DFT results

Q: What does HSE06 hybrid DFT give for cubic Cu₃N (uniaxial [001] strain of -3.6%, laterally clamped)?
A: The computed band gap is 0.70 eV.
Measurements on unstrained Cu3N (Pm-3m) find a band gap of 1.75 eV.

Task: estimate the PBE+D3(BJ) result for monoclinic NbWMo₂S₈ [Cm, monoclinic] (uniaxial [010] strain of +2.4%, laterally clamped).
Answer: computed band gap 0.00 eV

Q: What does HSE03 give for tetragonal NaBrF [I4/mmm, tetragonal]?
A: The computed band gap is 1.77 eV.

Q: What does HSE06 hybrid DFT give for a 2D form of ordered InTe₀.₅Se₀.₅?
A: The computed band gap is 2.06 eV.

Q: What does HSE06@PBE give for triclinic BaGe₂O₅ [P1̄, triclinic]?
A: The computed band gap is 3.94 eV.

Task: estimate the PBEsol+U result for tetragonal TiO₂ [P4₂/nmc, tetragonal] (4 GPa).
Answer: computed band gap 2.63 eV
Measurements on TiO2 (phase not stated) at ambient pressure find a band gap of 3.03 eV (0 K, direct).

Q: What does SCAN give for rhombohedral Ru₂NiCu [R3m, rhombohedral]?
A: The computed band gap is 0.00 eV.

Task: estimate the GW (G₀W₀@PBE) result for diamond cubic Si [Fd-3m].
Answer: computed band gap 1.11 eV
Experimentally, it has a band gap of 1.12 eV (diamond structure).

Q: What does DFT (PBEsol) give for BaSrF2Cl2 [Imma] (+0.5% uniaxial strain along [010])?
A: The computed band gap is 5.53 eV.

Q: What does HSE06@PBE give for WMoO6 [Pmm2] (-2.4% biaxial strain in the (001) plane)?
A: The computed band gap is 1.84 eV.

Task: estimate the PBE+D3(BJ) result for orthorhombic In₃B₅N₈ [Imm2, orthorhombic].
Answer: computed band gap 0.00 eV

Q: What does DFT (PBE) give for rhombohedral Li₂Si [R3̄m, rhombohedral]?
A: The computed band gap is 0.00 eV.

Task: estimate the DFT (PBEsol) result for rhombohedral GaP [R3̄m, rhombohedral].
Answer: computed band gap 0.71 eV
Measurements on GaP (cubic, F-43m) find a band gap of 2.26 eV (300 K).

Task: estimate the DFT (PBEsol) result for orthorhombic WTaSi₄ [Cmme, orthorhombic].
Answer: computed band gap 0.00 eV

Q: What does HSE06@PBE give for orthorhombic InGaAlN₃ [Imm2, orthorhombic] (under biaxial strain of +3.6% in the (001) plane)?
A: The computed band gap is 2.25 eV.

Task: estimate the DFT (PBEsol) result for orthorhombic ordered LiCl₀.₈Br₀.₂ [Immm, orthorhombic] (under biaxial strain of +1.2% in the (010) plane).
Answer: computed band gap 5.45 eV

Task: estimate the HSE06@PBE result for 3C-GeC.
Answer: computed band gap 2.40 eV

Q: What does DFT (PBEsol) give for cubic Zn₄VN₄ [P4̄3m, cubic] (5 GPa)?
A: The computed band gap is 0.00 eV.

Task: estimate the B3LYP result for monoclinic RbOH [P2₁/m, monoclinic] (under biaxial strain of +0.8% in the (001) plane).
Answer: computed band gap 4.90 eV

Task: estimate the GW (G₀W₀@PBE) result for MgO (under biaxial strain of +2.4% in the (001) plane).
Answer: computed band gap 6.76 eV
In experiments on unstrained MgO (Fm-3m), the band gap is 7.7 eV (approximate).

Task: estimate the HSE06+D3(BJ) result for monoclinic Cd₄SiS₆ [Cc, monoclinic] (strained +3.6% in shear between [010] and [100]).
Answer: computed band gap 2.64 eV
In the lab, unstrained Cd4SiS6 (monoclinic, Cc) shows a band gap of 2.75 eV.

Task: estimate the HSE06@PBE result for trigonal ordered Hg₀.₅Zn₀.₅S₀.₅Se₀.₅ [P3m1, trigonal].
Answer: computed band gap 1.17 eV

Q: What does rSCAN give for monoclinic LaScO₃ [C2/m, monoclinic] (under biaxial strain of -1.5% in the (100) plane)?
A: The computed band gap is 3.47 eV.
Experimentally, unstrained LaScO3 (Pnma) has a band gap of 6.0 eV (onset of optical conductivity).

Q: What does DFT (PBE) give for Hf4CdAlC2 [P-6m2]?
A: The computed band gap is 0.00 eV.